HSEsol run on Li4BaSrTe4 (space group P-3m1) finished: calculated Eg (direct) = 3.26 eV, ρ = 4.35 g/cm^3, E_hull (compound itself excluded from the hull) = 10 meV atom⁻¹
r2SCAN run on Na3Nb3O6(BO3)2 (space group Cc) finished: ρ = 3.94 g/cm^3, E_hull (compound itself excluded from the hull) = 19 meV atom⁻¹, cohesive energy = 6.14 eV atom⁻¹
r²SCAN+rVV10 run on AgZnF4 (space group P2_1/c) finished: enthalpy of formation = -1.95 eV atom⁻¹
PBE run on Y2Te3 (space group P2_1/m) finished: enthalpy of formation = -1.39 eV atom⁻¹
PBE run on gamma-MnO2 (space group C2/m) finished: enthalpy of formation = -1.68 eV atom⁻¹ [measured: MnO2 (phase not stated): formation enthalpy -519.7 kJ/mol (298 K)]
r²SCAN+U run on MoF3 (space group P6_3/mcm) finished: V/N = 15.6 Å^3/atom [measured: MoF3 (Pm-3m): volume 14.81 Å³/atom (diffraction)]
r2SCAN run on Mn3P4 (space group C2/m) finished: ρ = 5.03 g/cm^3, E_hull (compound itself excluded from the hull) = 68 meV atom⁻¹, cohesive energy = 3.76 eV atom⁻¹, total density of states (TDOS) at EF = 0.31 per eV per atom
PBE run on Nb5Ga13 (space group Cmmm) finished: ρ = 7.77 g/cm^3, E_hull (compound itself excluded from the hull) = -9 meV atom⁻¹, cohesive energy = 4.15 eV atom⁻¹, total density of states (TDOS) at EF = 0.33 per eV per atom
a learned potential, which relaxed it where DFT didn't run on LiH4PO5 (space group P1) finished: MLIP formation energy of the MLIP-relaxed structure = -1.755 eV atom⁻¹
r2SCAN run on Cs3NbIn2Sn3 (space group Cmcm) finished: calculated E_gap = 0.00 eV
r2SCAN run on NaBC5 (space group Imm2) finished: enthalpy of formation = -0.12 eV atom⁻¹
r²SCAN+U run on Sr3NiScO6 (space group C2/c) finished: ρ = 5.27 g/cm^3, E_hull (compound itself excluded from the hull) = -24 meV atom⁻¹
r2SCAN run on half-Heusler CePdBi finished: enthalpy of formation = -1.03 eV atom⁻¹
r²SCAN+U run on AlMo(BO3)2 (space group R-3) finished: maximum local magnetic moment = 1.86 μB, μ_0M_s = 0.00 T, FM stabilisation energy against the most favourable competing order = -7 meV per magnetic atom
r²SCAN+D3 run on ZrI2 (space group C2/m) finished: ρ = 6.03 g/cm^3, E_hull (compound itself excluded from the hull) = 89 meV atom⁻¹, total density of states (TDOS) at EF = 0.40 per eV per atom
r2SCAN run on BaZnOSe (space group P6_3mc) finished: net spin moment = 0.00 μB per atom